Calculations on a (001) surface slab of gold (approximately 12 Å thick) with LDA (VWN) yield a DOS near E_F (about ±0.2 eV) of 0.295 states/eV per atom. With SevenNet-l3i5 (machine-learned potential), we obtain for ordered MgSn0.25Ge0.25Si0.5O3 [P1, no. 1] a Voigt–Reuss–Hill shear modulus of 38.09 GPa, a VRH-averaged elastic modulus E of 99.57 GPa, a frequency of the highest optical mode at Γ in the computed cell of 984.5 cm-1, a ν_VRH of 0.307, a polycrystalline P-wave velocity of 6.158 km s⁻¹ and a transverse acoustic velocity v_T in polycrystalline form of 3.248 km s⁻¹. With GGA-PBEsol, we obtain for Si substituting for Al in RhAl2 [Fm-3m] (1 in 16) (remark: doubtful) an energy of substitution of -0.06 eV. Calculations on La4TeS3O4 [Cm, no. 8] with GGA-PBE yield an atomic volume of 20.7 Å³/atom. With GGA-PBEsol, we obtain for a (100)-oriented ordered TaAs0.5P0.5 surface [Imm2, no. 44] (film 10.1 angstroms in thickness) a γ_surf of 2.70 J/m2. With GGA-PBEsol, we obtain for indium [I-43d, no. 220] a DOS near E_F (about ±0.2 eV) of 0.499 states/eV per atom. Calculations on a (11-20)-oriented Cd4As2S surface [P3m1, no. 156] (film 11.1 angstroms in thickness) with GGA-PBEsol yield an E_vac − E_VBM of 4.96 eV. With optB86b-vdW, we obtain for an ultrathin sheet of MoSnS4 [Cm, no. 8] (thickness 1 layer) a WF of 6.04 eV. Calculations on a (010)-oriented IrTaSi surface [Pnma, no. 62] (film 5.7 angstroms in thickness) with GGA-PBE yield a ⟨d_NN⟩ of 2.453 Å, a slab thickness between the outermost nuclei of 4.151 Å and a shortest interatomic contact of 2.294 Å. With GGA-PBEsol, we obtain for Al2Ga2SiO8 [C2/m, no. 12] a lattice parameter along the a axis of 12.00 Å, a cell parameter along the b axis of 2.894 Å, a cell parameter along the c axis of 9.187 Å, a density of 4.491 g/cm^3, a ⟨d_NN⟩ of 1.816 Å and a cell angle beta (conventional cell) of 125.9 °. With r²SCAN, we obtain for RuMoSi [F-43m, no. 216] a DOS near E_F (about ±0.2 eV) of 0.150 states/eV per atom and an avg. Fermi velocity v_F of 3.405 10⁵ m/s. With r²SCAN, we obtain for the (100) surface of Co2NiSi6 [I4/mmm] (5.6 Å film) a γ_surf of 1.87 J/m2. Calculations on a (100)-oriented In2Hg surface [I4/mmm, no. 139] (film 8.6 angstroms in thickness) with GGA-PBE yield a DOS near E_F (about ±0.2 eV) of 0.424 states/eV per atom. Calculations on a (11-20)-oriented Al2SrSi2 surface [P-3m1, no. 164] (film 4.2 angstroms in thickness) with GGA-PBE (remark: doubtful: it includes the strain energy of another functional's geometry) yield a γ_surf of 0.78 J/m2. Calculations on HfCo2Si2 [I4/mmm, no. 139] with GGA-PBEsol yield a DOS near E_F (about ±0.4 eV) of 0.546 states/eV per atom. With r2SCAN+D3(BJ), we obtain for PtHfS4 [C2/m, no. 12] a lattice parameter along the a axis of 12.84 Å, a cell parameter along the b axis of 3.578 Å and a cell parameter along the c axis of 5.944 Å. With GGA-PBEsol, we obtain for a (100)-oriented GaInTe5 surface [I-4, no. 82] (film 11.9 angstroms in thickness) a CBM depth below vacuum of 4.38 eV. When GaTe (P63/mmc) is measured, the smallest direct gap is 1.45 eV (film, optical transmission). Calculations on an ultrathin sheet of h-gallium(II) telluride (3 ML) with DFT-LDA yield a calculated electronic band gap of 0.49 eV. Calculations on a (001)-oriented trititanium pentoxide surface [Cmcm, no. 63] (film 14.9 angstroms in thickness) with GGA-PBE yield a magnetic moment of 0.00 μB per atom. Calculations on InYSc2O6 [R3, no. 146] with DFT-LDA yield a transverse acoustic velocity v_T in polycrystalline form of 3.723 km s⁻¹ and an elastic Debye temperature θ_D of 540.0 K. Calculations on a sheet of NbMoSe4 [Cm] (3 layers) with DFT-LDA yield a DOS near E_F (about ±0.2 eV) of 0.613 states/eV per atom. Calculations on Ga(Al)× (site 2 of 5) in Al5GaN6 [Cm, no. 8] (supercell of 36 atoms) with DFT-LDA yield a mean outward displacement of first-shell atoms from the defect site of 0.043 Å and a greatest distance moved by any host atom of 0.051 Å. With GGA-PBE, we obtain for a (110) surface slab of AgSc (roughly 12 Å in thickness, outermost Sc sites occupied by Cd) a calculated electronic band gap of 0.00 eV. Experiment gives SiO2 (P42/mnm) an optical gap of 8.75 eV (single crystal, 290 K, optical absorption threshold). Calculations on rutile-type silicon dioxide with LAK yield a calculated E_g^dir of 6.620 eV.